Simulation summary

MACE-MPA-0 (machine-learned potential) gives SrHfO3 (Cmcm) (ε_biax = -1.5% in the (010) plane) a cell volume per atom of 13.7 Å3/atom.

r2SCAN predicts that Nb2V3Al (R-3m) has a cell volume per atom of 15.2 Å3/atom.

PET-OMat-S (machine-learned potential) gives K2PtS2 (Immm) a cell volume per atom of 25.0 Å3/atom. Experimentally, it has a volume of 23.82 Å³/atom (diffraction).

r2SCAN gives Mg2SiSe4 (Fd-3m) a cell volume per atom of 22.2 Å3/atom.

PET-MAD-S 1.6 (machine-learned potential) gives Sr4AsSbBr2 (P2/m) a cell volume per atom of 34.9 Å3/atom.

r2SCAN gives TiAuZnSn (Pmmm) a cell volume per atom of 17.4 Å3/atom.

HSE06 gives CaScCu2Pb2 (P-3m1) (ε_biax = +1% in the (0001) plane) a cell volume per atom of 22.7 Å3/atom.

r2SCAN gives Li2BaCaSb2 (P-3m1) a cell volume per atom of 28.0 Å3/atom.

MACE-MPA-0 (machine-learned potential) gives AuGeP2 (I-42d) a cell volume per atom of 20.9 Å3/atom.

LDA gives wurtzite AlSb (ε_biax = -2.25% in the (0001) plane) a cell volume per atom of 27.5 Å3/atom. Experiment gives unstrained AlSb (F-43m) a volume of 28.86 Å³/atom (diffraction).

HSE12 predicts that CdHfN2 (R-3m) (ε_biax = -1.6% in the (0001) plane) has a cell volume per atom of 12.2 Å3/atom.

LDA predicts that GePtO4 (I4_1md) has a cell volume per atom of 9.8 Å3/atom.